DFT results

formula & symmetry & lab value & theory & average volume per atom [A^3/atom] \\
\hline
Nb1 Te2 & No. 63 & Nb1 Te2 (C2/m): volume 26.20 Å³/atom (diffraction) & optB86b-vdW & 26 \\
Mo1 S3 Se11 V6 & No. 146 & - & r2SCAN+rVV10 & 20 \\
CaB4O7 & Pmn21 & - & r2SCAN meta-GGA & 8 \\
Ir4Ga & I4/mmm & - & DFT (PBEsol) & 14 \\
O6 Sn4 Ti1 & No. 114 & - & DFT (PBEsol) & 20 \\
Al4 C13 S7 Zr16 & No. 156 & - & r2SCAN meta-GGA & 15 \\
Mg4 O32 Pb1 Sn3 Te2 Zn14 & No. 5 & - & r2SCAN meta-GGA & 11 \\
Ba16 O40 Pt1 W7 & No. 8 & - & HSE06 hybrid DFT & 15 \\
Mo1 Ta1 Ti1 & No. 8 & - & r2SCAN meta-GGA & 17 \\
ilmenite-type ZnSnO$_3$ & - & - & r2SCAN meta-GGA & 11 \\
Al2 Fe1 Os2 Ti1 & No. 164 & - & r2SCAN meta-GGA & 14 \\
YPt8 & I4/mmm & - & r2SCAN meta-GGA & 16 \\
La1 O11 Sb3 Sr2 & No. 201 & - & r2SCAN meta-GGA & 14 \\
Ni10 Pt6 Si1 Te31 & No. 156 & - & r2SCAN meta-GGA & 24 \\
La2 O4 S5 Th1 Zn4 & No. 115 & - & r2SCAN meta-GGA & 19 \\
Hg4 K1 Na2 Y3 & No. 129 & - & r2SCAN+rVV10 & 32 \\
Cu2 Ga1 Sc3 & No. 227 & - & r2SCAN meta-GGA & 17 \\
sulvanite Cu$_3$TaTe$_4$ & - & - & HSE06 hybrid DFT & 27 \\
Ba2 Ce1 O6 Pb1 & No. 14 & - & r2SCAN meta-GGA & 16 \\
Al2 In2 Li1 Sb3 Te2 & No. 119 & - & r2SCAN+rVV10 & 31 \\
Mg2ZnAs2 & P42mc & - & r2SCANh & 23 \\
Ge1 O3 Zn1 & No. 151 & - & r2SCAN meta-GGA & 10 \\
K1 Na1 O3 Sn2 & No. 198 & - & r2SCAN+rVV10 & 18 \\
ordered BaZr$_{0.75}$Ti$_{0.25}$S$_3$ & No. 14 & - & r2SCAN+rVV10 & 24 \\